Computed values

- K1 Mg1 N2 Y1 (space group P-4m2): revPBE+SOC computed lowest direct bandgap 1.627 eV
- Li2 Mg1 Sn1 Y2 (space group P-6m2): PET-OMat-S (machine-learned potential) mean atomic volume 24.4 Å3/atom
- Al1 K1 Nb2 O6 (space group P4/mmm), on the lattice of KScNb2O6: r²SCAN computed E_g 0.00 eV
- La4N2Se3 (space group Pnnm), on the lattice of La4N2S3: MACE-MPA-0+D3(BJ) (machine-learned potential) (remark: doubtful: it relaxed to a cell whose proportions differ from the given one's by over 8%) wavenumber of the lowest-lying optical phonon at the Brillouin zone centre (negative if imaginary) 26.26 cm^-1
- Al1 Bi1 Fe2 O6 (space group R3), +3.6% shear strain between [1-100] and [0001]: MACE-MPA-0 (machine-learned potential) strain energy 2.520 meV/atom, stress in shear 1.929 GPa
- LaAgOS (lanthanum silver oxysulfide) (space group P3m1): GGA-PBE mean atomic volume 22.4 Å3/atom [observed: LaAgOS (P4/nmm): volume 18.74 Å³/atom (diffraction)]
- K2MnF4 (space group I4/mmm), -0.5% biaxial strain in the (001) plane: GGA-PBEsol maximum spin magnetic moment on a single atom 4.055 μB, strain energy 0.202 meV/atom, half-trace of the in-plane stress tensor (compression negative) -0.412 GPa [observed: unstrained K2MnF4 (K2NiF4 type, I4/mmm): ordered moment 4.54 μB (single crystal, for Mn, 4.2 K, neutron scattering)]
- ε-titanium(II) hydride: GGA-PBEsol formation enthalpy -0.60 eV atom⁻¹ [observed: formation enthalpy -144.3 kJ/mol, or -0.4985 eV/atom (298.15 K)]
- ordered Ge0.5Si0.5O2 (space group P-42_1m): GGA-PBE wavenumber of the lowest-lying optical phonon at the Brillouin zone centre (negative if imaginary) 189.7 cm^-1, direction-averaged optical dielectric constant 3.945, directionally averaged long-wavelength refractive index 1.986, optical birefringence (extraordinary minus ordinary) 0.070
- HfZrTi2O8 (space group Pmm2): GGA-PBE computed E_g 1.63 eV
- Ga3NPAs (space group P3m1): r²SCAN mean atomic volume 18.2 Å3/atom
- Al1 B1 N2 (space group Amm2): rev-vdW-DF2 (remark: doubtful) hole conductivity effective mass (directional harmonic mean) 1.070 m_0
- C2 Ge2 Si3 Ta1 (space group Pm), +0.8% uniaxial strain along [100]: GGA-PBE lattice parameter a 5.171 Å, lattice constant b 2.986 Å, c lattice constant 7.615 Å, ρ_calc 6.137 g/cc, average nearest-neighbor distance ⟨d_NN⟩ 2.057 Å, minimum first-shell distance around C 1.818 Å
- CsPt2Se3 (space group R-3m): BLYP hole conductivity effective mass (directional harmonic mean) 1.516 m_0
- Ca2ZnO3 (space group P-6m2): optB86b-vdW mean atomic volume 14.9 Å3/atom
- Ba3 O9 Sn1 Ti2 (space group P4/mmm): MACE-MPA-0 (machine-learned potential) mean atomic volume 13.6 Å3/atom